First-principles data

HSEsol run on Ag3CsS2 (P-3m1, no. 164) finished: calculated least direct gap = 3.15 eV, density = 4.64 g/cm³, energy above competing phases = -30 meV/atom
HSEsol run on YTlP2Se6 (P21, no. 4) finished: calculated least direct gap = 2.34 eV, calculated band gap with spin-orbit coupling = 2.06 eV, density = 5.37 g/cm³, energy above competing phases = -38 meV/atom
HSE06 run on InCuCs2Cl6 (R-3m, no. 166) finished: calculated least direct gap = 1.85 eV
HSE06 run on Lu2ZnZrO6 (R3) finished: calculated least direct gap = 5.81 eV, density = 7.86 g/cm³, energy above competing phases = 99 meV/atom
r²SCAN run on CuNa2Cl4 (C2/m, no. 12) finished: calculated least direct gap = 1.36 eV
HSE06 run on UCa3N4 (I4/mmm, no. 139) finished: calculated least direct gap = 2.61 eV
HSE06 run on Cs3P7 (Cm, no. 8) finished: calculated least direct gap = 3.01 eV
HSE06 run on LiBPO4F (Cc, no. 9) finished: calculated least direct gap = 8.97 eV
r2SCAN+U run on VCs2O3 (Cmcm, no. 63) finished: calculated least direct gap = 1.98 eV
HSE06 run on CuSrSF (P4/nmm, no. 129) finished: calculated least direct gap = 2.96 eV [expt.: band gap 3.1 eV]
HSEsol run on Al16Ba5S29 (P1, no. 1) finished: calculated least direct gap = 3.67 eV, density = 3.01 g/cm³, energy above competing phases = 43 meV/atom
r2SCAN+U run on monoclinic sodium nickel oxide finished: calculated least direct gap = 1.03 eV